First-principles data

B1WC predicts that InCa2KBr6 (space group R3) has a calculated lowest direct bandgap of 4.373 eV.
GLLB-SC predicts that Al2GaN3 (space group I-4m2) (uniaxial strain ε = -4.5% along [001]) has a calculated lowest direct bandgap of 5.117 eV. Measurements on Al2GaN3 (alloy, P63mc) find a band gap of 4.87 eV (film, optical transmittance and reflectance).
HSE predicts that PdBaTe (space group I41md) has a calculated lowest direct bandgap of 1.023 eV.
r²SCANh predicts that rock-salt NaBr (space group Fm-3m) (+2.25% shear strain between [110] and [001]) has a calculated lowest direct bandgap of 5.635 eV, an energy relative to the unstrained structure of 0.478 meV per atom and a shear stress σs of 0.235 GPa. Measurements on unstrained NaBr (Fm-3m) find a band gap of 7.1 eV.
HSE gives Ag2SrTe2 (space group P-3m1) (using the CaAg2Te2 cell parameters) a calculated lowest direct bandgap of 1.860 eV.
DD-r²SCANH predicts that AgSbSe2 (space group Pnma) has a calculated lowest direct bandgap of 1.450 eV.
HSE predicts that SrPdPt2O6 (space group Cmmm) (+1.5% biaxial strain in the (100) plane) has a calculated lowest direct bandgap of 1.448 eV, an energy relative to the unstrained structure of 5.948 meV per atom and an average in-plane stress (tensile positive) of 5.169 GPa.
mTASK predicts that InTlCs2Cl4 (space group P2/m) has a calculated lowest direct bandgap of 5.532 eV.
HSE gives AgLuSe2 (space group P2/m) a calculated lowest direct bandgap of 2.324 eV.
PBEsol+D3(BJ) gives ZnSiN2 (space group R3m) (+6.75% shear strain between [1-100] and [0001]) a calculated lowest direct bandgap of 0.747 eV.
r²SCAN+rVV10 gives hexagonal Ge2Bi2Te5 a calculated lowest direct bandgap of 0.791 eV.
HSE predicts that BaZrP2O8 (space group P-3m1) has a calculated lowest direct bandgap of 5.852 eV.
r²SCAN gives Al2In3P5 (space group I-4m2) (under biaxial strain of -2% in the (001) plane) a calculated lowest direct bandgap of 1.682 eV. Experiment gives Al2In3P5 (alloy, P63mc) a band gap of 2.23 eV (nanostructure, 300 K, photoluminescence).
HSE gives B3As2Sb (space group Imm2) (under biaxial strain of -2.4% in the (010) plane) a calculated lowest direct bandgap of 1.631 eV.
HSE12 gives CdAg2GeTe2Se2 (space group C2) (under biaxial strain of +0.75% in the (100) plane) a calculated lowest direct bandgap of 0.987 eV.
GW (G0W0 from PBE) gives AlScN2 (space group P-4m2) (under 3 GPa) a calculated lowest direct bandgap of 4.200 eV.